Calculated properties

hexagonal CdTe
functional: SCAN+rVV10
volume: 34 Å³/atom
experimental value: CdTe (F-43m): volume 34.01 Å³/atom (diffraction)

Sb2Ga2NAs3 (P3m1)
functional: SevenNet-0 (machine-learned potential)
volume: 24 Å³/atom